First-principles data

## NP-SnPdLa
r2SCAN results
cell length a: 7.705 Å
b-axis length: 4.778 Å
unit cell dimension c: 8.010 Å
measured: a = 7.638, b = 4.735, c = 7.994 Å (single crystal, single-crystal X-ray diffraction, on the paper's own axes)

## AlZr₃C₂ MAX phase (space group P6₃/mmc, No. 194), Bi-on-Zr substitution (Bi(Zr)) (6-fold site), 1 out of 18
r2SCAN results
cell length a: 3.358 Å
unit cell dimension c: 20.04 Å
mean dopant-site bond length (CN = 6): 2.558 Å
relative change in volume per atom: 1.920 %

## SrPt2O6 (space group P-31m)
r2SCAN results
cell length a: 5.271 Å
unit cell dimension c: 5.299 Å

## tetragonal AuSrBa₂ (space group P4/mmm, No. 123), La-on-Ba substitution (La(Ba)), 1 out of 16
r2SCAN results
cell length a: 4.072 Å
unit cell dimension c: 10.85 Å
mean dopant-site bond length (CN = 5): 3.256 Å
relative change in volume per atom: -1.297 %

## L12 Pt3Ag (space group Pm-3m)
r2SCAN results
cell length a: 3.969 Å
measured: a = 3.88 Å (γ, L1_2 (AuCu3 type), composition approximate)

## A-site-ordered perovskite V₄Cu₃AgO₁₂
r2SCAN results
cell length a: 7.237 Å
measured: a = 7.279 Å (300 K, diffraction)

## KNaNb2O6 (space group Pm), Cl substituting for O (site 1 of 6), 1 in 24
r2SCAN results
cell length a: 3.929 Å
b-axis length: 4.216 Å
unit cell dimension c: 7.884 Å
mean dopant-site bond length (CN = 2): 2.541 Å
relative change in volume per atom: 2.566 %

## Sr2CaWN4 (space group Pmn21), Nb substituting for W, 1 in 4
r2SCAN results
cell length a: 7.698 Å
b-axis length: 6.870 Å
unit cell dimension c: 5.651 Å
mean dopant-site bond length (CN = 4): 1.958 Å
relative change in volume per atom: 0.758 %

## orthorhombic ZrPbO₃ (space group Imma, No. 74), Sc-on-Zr substitution (Sc(Zr)), 1 out of 6
r2SCAN results
cell length a: 5.839 Å
b-axis length: 8.180 Å
unit cell dimension c: 5.866 Å
mean dopant-site bond length (CN = 6): 2.114 Å
relative change in volume per atom: -1.004 %

## AlB2-type YB₂, Gd-on-Y substitution (Gd(Y)), 1 out of 18
PBEsol results
cell length a: 3.274 Å
unit cell dimension c: 3.829 Å
mean dopant-site bond length (CN = 12): 2.696 Å
relative change in volume per atom: 0.135 %

## orthorhombic NiCoSi (space group Pnma, No. 62), Pd-on-Si substitution (Pd(Si)), 1 out of 8
PBEsol results
cell length a: 4.887 Å
b-axis length: 3.656 Å
unit cell dimension c: 7.165 Å
mean dopant-site bond length (CN = 10): 2.508 Å
relative change in volume per atom: 2.030 %

## rhombohedral KBO₂ (space group R-3c, No. 167), Si-on-B substitution (Si(B)), 1 out of 12
HSE06 results
cell length a: 12.85 Å
unit cell dimension c: 7.427 Å
mean dopant-site bond length (CN = 3): 1.615 Å
relative change in volume per atom: 0.629 %

## orthorhombic PdFr₂Se₂ (space group Immm, No. 71)
HSE06 results
cell length a: 3.891 Å
b-axis length: 7.989 Å
unit cell dimension c: 10.97 Å

## monoclinic AlIn₂Sr₂ (space group C2/m, No. 12)
r2SCAN results
cell length a: 11.99 Å
b-axis length: 4.840 Å
unit cell dimension c: 12.04 Å

## rhombohedral AlIn₆As₆Sb (space group R3m, No. 160)
r2SCAN results
cell length a: 4.319 Å
unit cell dimension c: 74.37 Å

## trigonal Al₅InP₄Sb₂ (space group P3m1, No. 156), Ge-on-Sb substitution (Ge(Sb)) (next to 1 Al and 3 In), 1 out of 6
r2SCAN results
cell length a: 4.029 Å
unit cell dimension c: 20.20 Å
mean dopant-site bond length (CN = 4): 2.530 Å
relative change in volume per atom: -1.470 %